- Ta4MoC5 [R-3m, No. 166]: GGA-PBEsol cell volume per atom 11 Å³/atom
- PbGe2Si5 [R3m, No. 160]: GFN1-xTB (tight binding) cell volume per atom 25 Å³/atom
- SrCaSn2O6 [Fm-3m, No. 225], at 2.5 GPa: revTPSS cell volume per atom 13 Å³/atom
- Mg2ZrSiO6 [Pmm2, No. 25]: MACE-MPA-0+D3(BJ) (machine-learned potential) cell volume per atom 12 Å³/atom
- PtNiGe2 [Pmc21, No. 26], (001)-plane biaxial strain: -1.6%: PET-OMat-S (machine-learned potential) cell volume per atom 15 Å³/atom
- PtPb3P2 [P1, No. 1]: GGA-PBEsol cell volume per atom 25 Å³/atom
- Eu3VB7 [Cmcm]: PBE+U cell volume per atom 13 Å³/atom
- NbAg [P4/nmm, No. 129], (001)-plane biaxial strain: +1%: GGA-PBEsol cell volume per atom 18 Å³/atom
- NaSbTe2 [R-3m, No. 166]: CHGNet 0.3.0 (machine-learned potential) cell volume per atom 32 Å³/atom
- SbAlAs2 [P3m1, No. 156]: GGA-PBEsol cell volume per atom 26 Å³/atom
- GaAl2N3 [P-3m1]: PET-MAD-S 1.6+D3(BJ) (machine-learned potential) cell volume per atom 10 Å³/atom
- TiNbGe2 [R-3m, No. 166]: SevenNet-l3i5 (machine-learned potential) cell volume per atom 18 Å³/atom
- Au [Fm-3m]: RPBE cell volume per atom 19 Å³/atom [experimental value: volume = 16.96 Å³/atom (diffraction)]
- Ge5SiN8 [I-4, No. 82], (001)-plane biaxial strain: +3%: MACE-MPA-0+D3(BJ) (machine-learned potential) cell volume per atom 12 Å³/atom
- Al3Ti3C4 [P3m1]: MACE-MPA-0 (machine-learned potential) cell volume per atom 12 Å³/atom
- periclase (magnesium monoxide), (001)-plane biaxial strain: +1.6%: SevenNet-0 (machine-learned potential) cell volume per atom 10 Å³/atom [experimental value: unstrained MgO (Fm-3m): volume = 9.34 Å³/atom (diffraction)]